Calculated properties

We ran r2SCAN on Al3P2As (space group P3m1) and found that its volume is 21 Å³/atom.
We ran LDA on In2GaAlO6 (space group Cm) and found that its volume is 11 Å³/atom.
We ran SevenNet-l3i5 (machine-learned potential) on AgCu3O2 (space group R-3m) (remark: doubtful: it relaxed to a cell whose proportions differ from the given one's by over 8%) and found that its volume is 14 Å³/atom.
We ran MACE-MPA-0 (machine-learned potential) on Li2TaNbO6 (space group R3) and found that its volume is 11 Å³/atom.
We ran PW91 on BC2P (space group P2221) and found that its volume is 9 Å³/atom.
When HfReSe4 (space group P2/m) is calculated with PBE+D3(BJ), the volume is 21 Å³/atom.
We ran PET-OMat-S (machine-learned potential) on Cu2Se (copper(I) selenide) (space group R-3m) and found that its volume is 21 Å³/atom. As measured, Cu2Se (F-43m) has a volume of 16.60 Å³/atom (diffraction).
We ran PBEsol on SnAsF (space group F-43m) (under 3 GPa pressure) and found that its volume is 19 Å³/atom.